DFT (PBEsol) gives an AgCuAl4(11-20) slab (space group P3m1, #156) (4.2 Å film) (remark: doubtful: the cells may differ in a second way, such as a distortion that only some of them made, so their differences needn't come from the stated change) an electronic density of states near the Fermi level (within about 0.2 eV) of 0.437 states/eV per atom.

rev-vdW-DF2 gives an atomically thin sheet of HfCrS2Te2 (space group P2/m, #10) (1 layer) a mean distance to the closest neighbouring atom of 2.534 Å, a distance between the outermost atomic planes of 3.851 Å, a lattice constant a of 3.596 Å and a lattice constant b of 6.070 Å.

r²SCAN+D3(BJ) predicts that a sheet of HgI2 (space group I41/amd) (2 layers) has an ionization potential (IP) of 6.48 eV.

DD-PBE0 predicts that a neutral aluminum vacancy in Ga6Al2As7Sb (space group Pmm2, #25) (32-atom cell) has a calculated E_LUMO − E_HOMO of 0.000 eV.

r2SCAN meta-GGA predicts that a neutral titanium self-interstitial in Ti3Ag3S8 (space group R-3m, #166) (28-atom cell) (remark: doubtful: the cells may differ in a second way, such as a distortion that only some of them made, so their differences needn't come from the stated change) has an electronic density of states near the Fermi level (within about 0.4 eV) of 0.433 states/eV per atom.

r2SCAN meta-GGA gives a ScTiIrNi(110) slab (space group F-43m, #216) (10.9 Å film) a mean distance to the closest neighbouring atom of 2.591 Å, a distance between the top and bottom atomic planes of the slab of 9.305 Å and a closest atom–atom distance of 2.471 Å.

PET-OMat-S+D3(BJ) (machine-learned potential) gives tellurium-site antimony in Mo3S3Se2Te (space group P3m1, #156) (1 in 4) a substitutional energy of 0.51 eV.

HSE06+D3(BJ) predicts that tellurium-site phosphorus (site 5 of 5) in La2Te5 (space group P2_1/m, #11) (1 in 20) has a substitutional energy of 1.20 eV.

r²SCAN+rVV10 gives a neutral platinum vacancy (next to 6 Mg, 2 Mn and 4 Pt) in Mg5MnPt6 (space group Immm, #71) (24-atom cell) an electronic density of states near the Fermi level (within about 0.4 eV) of 0.263 states/eV per atom, a spin polarisation of the electronic states near the Fermi level of -6.27 %, a total magnetization of the cell of 9.103 μB and a highest spin magnetic moment among all atomic sites of 4.236 μB.

PET-MAD-S 1.6+D3(BJ) (machine-learned potential) predicts that Sr2CdPAs (space group Cmc2_1, #36) (remark: without LO-TO splitting) has a highest Γ-point phonon frequency of 261 cm-1.

DFT (PBEsol) predicts that Li3Al2GaO6 (space group Cm, #8) has a polycrystalline shear modulus in the Voigt-Reuss-Hill approximation of 43.44 GPa, a VRH-averaged elastic modulus E of 111.9 GPa, a highest phonon frequency at q = 0 for the cell used in the calculation of 869.6 cm-1, a ΔH_mix relative to LiAlO2 (R3m) and LiGaO2 (R3m) of -2.357 meV/atom, a Poisson's ratio from the Hill-averaged bulk and shear moduli of 0.288 and a polycrystalline longitudinal sound velocity of 6.723 km/s.

DFT (PBEsol) predicts that a (100) surface slab of Lu2Ni2In (about 7 Å thick, with La for the outermost Lu) has an electronic density of states near the Fermi level (within about 0.2 eV) of 0.627 states/eV per atom.

r²SCAN+D3(BJ)-ATM gives the (101) surface of Sr2PdIn2Sn4 (space group I4/mmm) (11.4 Å film) a calculated bandgap of 0.00 eV.

r²SCAN+D3(BJ) gives neutral aluminum on the gallium site in GaAl5As5Sb (space group P3m1, #156) (48-atom cell, from the pure elements) an E_f of -0.27 eV.

r2SCAN meta-GGA gives Cr2NbMoN4 (space group P3m1, #156) an electronic density of states near the Fermi level (within about 0.4 eV) of 0.512 states/eV per atom.

HSE06 hybrid DFT gives a neutral palladium vacancy in RhPd3 (space group Pm-3m, #221) (32-atom cell, Rh-rich) (remark: doubtful: it includes the strain energy of another functional's geometry) an E_f of 1.54 eV.

OFR2 gives neutral bismuth on the calcium site in CaPd3Bi (space group Imma, #74) (30-atom cell) an electronic density of states near the Fermi level (within about 0.4 eV) of 0.478 states/eV per atom.

r2SCAN meta-GGA predicts that a neutral antimony vacancy in Sn2Sb2Se5 (space group P-3m1, #164) (36-atom cell, from the pure elements) (remark: doubtful: it includes the strain energy of another functional's geometry) has an E_f of 0.79 eV.

r2SCAN meta-GGA predicts that Lu4Zr3TiO14 (space group R-3m, #166) (remark: doubtful) has a harmonic mean of the directional hole effective masses of 1.287 m_e.

PET-OMAD-S+D3(BJ) (machine-learned potential) predicts that In3GaTeSeS2 (space group Pm, #6) (remark: doubtful: it relaxed to a cell whose proportions differ from the given one's by over 8%) has a K_0 of 38 GPa.

DFT (PBEsol) predicts that manganese-site iridium (next to 8 Mn) in Heusler-type Mn3Si (8.33% Ir) (remark: doubtful) has a lattice constant a of 5.608 Å, an average nearest-neighbor distance at the 8-coordinate dopant site of 2.458 Å and a volume change per atom of 2.361 %.

HSE06 hybrid DFT gives a neutral titanium vacancy in ZrTiMoPd (space group F-43m, #216) (32-atom cell) an electronic density of states near the Fermi level (within about 0.4 eV) of 0.480 states/eV per atom.

revTPSS gives Sb substituting for Sn in tetragonal perovskite SnTiO3 (space group P4mm) (1 in 8) a calculated width of the largest electronic gap close to E_F of 1.035 eV and a calculated E_LUMO − E_HOMO of 0.000 eV. In experiments on undoped SnTiO3 (R-3), the band gap is 1.82 eV (powder, diffuse reflectance).

HSEsol predicts that the (001) surface of CdHg2SeO6 (space group P-1) (13.9 Å film) has a calculated bandgap of 2.73 eV.

DFT (PBEsol) predicts that germanium-site aluminum in Ga2Ge2O7 (space group C2/m, #12) (1 in 6) (remark: doubtful: the cell isn't fully relaxed) has a total magnetization of the cell of 1 μB and a highest spin magnetic moment among all atomic sites of 0.371 μB.

HSE06 hybrid DFT predicts that a V10Mn(100) slab (space group C2/m, #12) (20.6 Å film) has a workfunction of 3.86 eV.

DFT (PBEsol) predicts that sulfur-site arsenic (site 3 of 3) in TiSn3S7Se (space group R3m, #160) (1 in 14) has a substitutional energy of 1.44 eV.

HSE06 hybrid DFT gives a KTlCl2(11-20) slab (space group R3m, #160) (6.5 Å film) a surface energy per unit area of 0.16 J/m^2.

r2SCAN meta-GGA gives Ni4AlGe (space group Pmc2_1, #26) a lattice constant a of 3.761 Å, a lattice constant b of 7.288 Å and a cell parameter along the c axis of 4.960 Å.

DFT-LDA gives a Fe2Co2Ge(0001) slab (space group R-3m, #166) (8.2 Å film) a magnetic moment per atom of 1.56 Bohr magnetons per atom.

DFT (PBEsol) predicts that SrCa3Pd4Ag4 (space group Pmm2, #25) has a ΔH_f of -0.50 eV/atom.

r2SCAN meta-GGA gives CsCaBr3 (space group Cmcm, #63) a lattice constant a of 4.341 Å, a lattice constant b of 14.91 Å and a cell parameter along the c axis of 11.19 Å.